Computed values

Crystal & Space group & System & Method & Remark & net magnetic moment μ [μB per atom] & experimental value \\
\hline
trigonal HfVSSe3 & P3m1, No. 156 & +1% [1-100] uniaxial strain & PBE+D3(BJ) & - & 0.18 & - \\
hexagonal TiReSe4 & P-6m2, No. 187 & at 2 GPa & MS2 & - & 0.04 & - \\
L12-ordered Fe3Pt & - & - & GGA-PBEsol & - & 2.05 & saturation moment per atom 2.24 μB (Cu3Au type, 0 K, ordered state) \\
Fe9CoPt2 & P2/m & +1.2% shear strain between [001] and [010] & GGA-PBEsol & - & 2.22 & - \\
rhombohedral LiVF3 & R-3, No. 148 & -1.5% (0001) biaxial strain & GGA-PBEsol & - & 0.00 & - \\
CuCoV2O7 & C2 & - & PBE+U & - & 0.00 & - \\
VSnPtSe6 & P3m1 & +1% uniaxial strain along [11-20] & rev-vdW-DF2 & - & 0.14 & - \\
VZrTiS6 & - & 2D sheet & GGA-PBEsol & - & 0.12 & - \\
orthorhombic Mn2AlO4 & Imma, No. 74 & +0.5% (001) biaxial strain & GGA-PBE & - & 0.00 & - \\
EuPd3P & P4/nmm & - & PBE+U & - & 1.39 & - \\
monoclinic NbTi3O8 & C2/m, No. 12 & +2.4% [100] uniaxial strain & revPBE & doubtful: the run may have ended in a false, metastable or unconverged electronic or spin state & 0.00 & - \\
cubic Fe8CN & Fm-3m, No. 225 & - & DFT-LDA & - & 1.50 & - \\
orthorhombic CdTiH3F3 & Pmmm, No. 47 & +2.4% [010] uniaxial strain & revPBE & - & 0.05 & - \\
TaReS2Se2 & P3m1 & - & LDA (VWN) & - & 0.00 & - \\
hexagonal EuMn6Sn6 & P6/mmm, No. 191 & - & PBE+U & - & 0.52 & - \\
hexagonal Eu4Zn3Si5 & P-6m2, No. 187 & - & PBE+U & - & 0.00 & - \\
rhombohedral LiMn3Fe2O8 & R3m, No. 160 & at 3 GPa & RPBE & - & 0.86 & - \\
orthorhombic TiCoCu2 & Pmmm, No. 47 & +1.5% uniaxial deformation along [100], cell otherwise fixed & GGA-PBE & - & 0.09 & - \\
trigonal Cd2FeClBr5 & P3m1, No. 156 & (0001) biaxial strain, ε_∥ = -2.25%, ε_⊥ = 0 & DFT-LDA & - & 0.44 & - \\
trigonal Mn3Al2Ge4O14 & P321, No. 150 & - & r2SCAN meta-GGA & - & 0.22 & - \\
cubic MnAl4 & Im-3m, No. 229 & - & GGA-PBE & - & 0.00 & - \\
trigonal ScLuTi2O6 & P-3m1, No. 164 & - & r2SCAN meta-GGA & - & 0.06 & - \\
cubic RbK2CrF6 & Fm-3m, No. 225 & - & r2SCAN meta-GGA & - & 0.30 & - \\
rhombohedral La2TiFeO6 & R-3, No. 148 & (0001) biaxial strain, ε_∥ = +2%, ε_⊥ = 0 & GGA-PBEsol & - & 0.40 & - \\
trigonal Cu2CdSnO4 & P-3m1, No. 164 & at 5 GPa & GGA-PBEsol & - & 0.07 & - \\
tetragonal RuNbO4 & I-4m2, No. 119 & - & r2SCAN meta-GGA & - & 0.17 & - \\
MnCoAs4 & P2/m & +2% biaxial strain in the (001) plane & LAK & - & 0.38 & - \\
MnCoPdNi & Pmm2 & +4.5% biaxial strain in the (001) plane, other dimensions held & GGA-PBEsol & - & 1.59 & - \\
tetragonal Nb9Co4Ge & I4/mcm, No. 140 & - & GGA-PBE & - & 0.00 & - \\
rhombohedral MnSnCl6 & R3, No. 146 & - & r2SCAN meta-GGA & - & 0.62 & - \\
Fe3Pd2 & I4/mmm & - & GGA-PBEsol & - & 1.73 & - \\
tetragonal FeNi2 & I4/mmm, No. 139 & - & GGA-PBE & - & 1.27 & FeNi2 (alloy, Fm-3m): saturation moment per atom 1.444 μB (2 K, SQUID) \\